First-principles data

crystal & symmetry & functional & heat of formation [eV/atom] & measured \\
\hline
Sc$_{6}$SiSe$_{3}$S$_{2}$ & C2/m & r²SCAN & -1.79 & - \\
C$_{4}$H$_{14}$CoN$_{2}$O$_{6}$P$_{2}$ & C2/c & r2SCAN+rVV10 & -0.78 & - \\
Pr$_{3}$Ni$_{13}$B$_{2}$ & P6/mmm & r²SCAN & -0.32 & - \\
La6Si2C & P21/c & r²SCAN & -0.47 & - \\
NbRh4Al5 & P4/mmm & r²SCAN & -1.00 & - \\
K2(HCO3)F·H2O & P21/m & r²SCAN & -1.71 & - \\
Rh$_{3}$BSb & P$\bar{1}$ & r²SCAN & -0.41 & - \\
Y2PdAu & P21/m & r²SCAN & -0.94 & - \\
Ra6ThO8 & Fm-3m & r²SCAN & -2.85 & - \\
Ni$_{2}$MnTe$_{3}$ & P2$_{1}$/m & r2SCAN+rVV10 & -0.28 & - \\
KRhCdH$_{6}$ & P312 & r²SCAN & -0.22 & - \\
La$_{2}$Al$_{2}$Ge$_{3}$ & C2/m & r²SCAN & -0.69 & - \\
Sr$_{3}$Sb$_{2}$O & Cmcm & r2SCAN+rVV10 & -1.72 & - \\
CaLaYAg & P4mm & r²SCAN & -0.13 & - \\
C$_{14}$H$_{12}$Cl$_{2}$OS & P1 & r2SCAN+rVV10 & -0.08 & - \\
AcMn2PaO8 & I-4 & r2SCAN+U & -2.73 & - \\
FeNi$_{4}$Al & C2/m & r²SCAN & -0.23 & - \\
Pt$_{3}$Cu$_{12}$Au & P4/mmm & r²SCAN & -0.14 & - \\
Y$_{6}$Rh$_{2}$In & Immm & r²SCAN & -0.62 & - \\
NaLaOsH$_{6}$ & F$\bar{4}$3m & r²SCAN & -0.59 & - \\
Fe5RhPd4 & P4/mmm & r²SCAN & -0.12 & - \\
Cs$_{3}$PuO$_{4}$(OH)$_{2}$·3H$_{2}$O & C2/c & r²SCAN & -1.61 & - \\
MgPt$_{4}$CuAl$_{2}$ & R$\bar{3}$m & r²SCAN & -0.84 & - \\
La$_{8}$PdGe$_{5}$ & I$\bar{4}$ & r²SCAN & -0.90 & - \\
LaMg$_{2}$Bi$_{3}$ & Pmc2$_{1}$ & r2SCAN+rVV10 & -0.52 & - \\
RbYbI3 & Pnma & r2SCAN+rVV10 & -1.75 & - \\
La$_{2}$Pa$_{2}$Se$_{7}$ & Imm2 & r2SCAN+rVV10 & -1.96 & - \\
KNpSn$_{2}$Cl$_{8}$ & P$\bar{1}$ & r2SCAN+U & -1.72 & - \\
Pt$_{3}$Ag & P4/mmm & r²SCAN & 0.01 & - \\
Sr$_{2}$CaSbO$_{6}$ & C2/m & r²SCAN & -2.52 & - \\
C$_{6}$H$_{6}$AgNO$_{4}$ & P2$_{1}$/c & r2SCAN+rVV10 & -0.38 & - \\
GdOF & P4/nmm & r²SCAN & -4.10 & GdOF (R-3m): formation enthalpy = -1201 kJ/mol (powder, 298 K, oxide melt drop solution calorimetry) \\